DFT results

orthorhombic AlCu (Pmmn), under biaxial strain of +3.6% in the (010) plane, other dimensions fixed by PET-MAD-S 1.6 (machine-learned potential) → lowest zone-center optical phonon frequency (negative if imaginary) 111.7 cm⁻¹
rhombohedral Al2NP (R3m), ε_[1-100] = +1%, uniaxial by PBEsol → lowest zone-center optical phonon frequency (negative if imaginary) 147.3 cm⁻¹
cubic lutetium dihydride by PBE → lowest zone-center optical phonon frequency (negative if imaginary) 952.2 cm⁻¹
wurtzite cadmium(II) sulfide (P6_3mc) by LDA → lowest zone-center optical phonon frequency (negative if imaginary) 40.99 cm⁻¹
Sb3Al3PAs5 (P3m1) by LDA → lowest zone-center optical phonon frequency (negative if imaginary) -32.28 cm⁻¹
rhombohedral CrNbN2 (R-3m) by MACE-MPA-0 (machine-learned potential) → lowest zone-center optical phonon frequency (negative if imaginary) 69.88 cm⁻¹
AuCu3-type YIn3 (Pm-3m) by vdW-DF-cx → lowest zone-center optical phonon frequency (negative if imaginary) 95.87 cm⁻¹
tetragonal RbCuScN2 (P-4m2) by PET-OMat-S (machine-learned potential) → lowest zone-center optical phonon frequency (negative if imaginary) 47.73 cm⁻¹
tetragonal tantalum disilicide (I4/mmm) by SevenNet-l3i5 (machine-learned potential) → lowest zone-center optical phonon frequency (negative if imaginary) 272.3 cm⁻¹
rutile TiO2 (P42/mnm), -1.5% biaxial strain in the (110) plane by LDA → lowest zone-center optical phonon frequency (negative if imaginary) 102.2 cm⁻¹, mean electronic dielectric constant ε_∞ 7.961, directionally averaged long-wavelength refractive index 2.822; vs expt.: unstrained TiO2 (rutile, P42/mnm): electronic permittivity 7, refractive index 2.71 (average)
monoclinic indium orthotantalate (P2/c), in the GdTaO4 lattice by r2SCAN → lowest zone-center optical phonon frequency (negative if imaginary) 91.74 cm⁻¹
orthorhombic ScSn2TaO6 (Pmm2) by MACE-MPA-0 (machine-learned potential) → lowest zone-center optical phonon frequency (negative if imaginary) -120.2 cm⁻¹
tetragonal yttrium oxytelluride (I4/mmm), biaxial ε_∥ = +2%, (001) plane by PBEsol → lowest zone-center optical phonon frequency (negative if imaginary) 61.27 cm⁻¹, mean electronic dielectric constant ε_∞ 7.410, directionally averaged long-wavelength refractive index 2.722, extraordinary minus ordinary refractive index -0.432
trigonal TaZrN2 (P3m1) by MACE-MPA-0 (machine-learned potential) (remark: doubtful: it relaxed to a cell whose proportions differ from the given one's by over 8%) → lowest zone-center optical phonon frequency (negative if imaginary) 56.03 cm⁻¹
tetragonal KLaSn2O6 (P4/mmm) by PBEsol (remark: doubtful) → lowest zone-center optical phonon frequency (negative if imaginary) 33.73 cm⁻¹
orthorhombic TiTaMo2 (Pmmm) by EAM (force field) → lowest zone-center optical phonon frequency (negative if imaginary) 112.8 cm⁻¹
KRbCu2O3 (R-3m) by PBE → lowest zone-center optical phonon frequency (negative if imaginary) -137.4 cm⁻¹
CdI2-type hafnium(IV) selenide by vdW-DF-C09 → lowest zone-center optical phonon frequency (negative if imaginary) 100.3 cm⁻¹
low cristobalite (silicon dioxide) by PBE → lowest zone-center optical phonon frequency (negative if imaginary) 38.90 cm⁻¹, mean electronic dielectric constant ε_∞ 2.220; vs expt.: electronic permittivity 2.2 (along c)
AuCuSnBi (P3m1) by PET-OMat-S (machine-learned potential) → lowest zone-center optical phonon frequency (negative if imaginary) 61.41 cm⁻¹
wurtzite AlAs (P63mc) by PBE → lowest zone-center optical phonon frequency (negative if imaginary) 70.77 cm⁻¹, mean electronic dielectric constant ε_∞ 9.477; vs expt.: AlAs (zinc-blende, F-43m): electronic permittivity 8.2
NaCl-type calcium monotelluride, ε_[001] = -2%, uniaxial by PBEsol → lowest zone-center optical phonon frequency (negative if imaginary) 157.2 cm⁻¹
cubic Fe5NiO8 (F-43m) by SevenNet-l3i5 (machine-learned potential) → lowest zone-center optical phonon frequency (negative if imaginary) 84.70 cm⁻¹
cubic Ni2CoSn (Fm-3m) by PET-OMat-S (machine-learned potential) → lowest zone-center optical phonon frequency (negative if imaginary) 132.7 cm⁻¹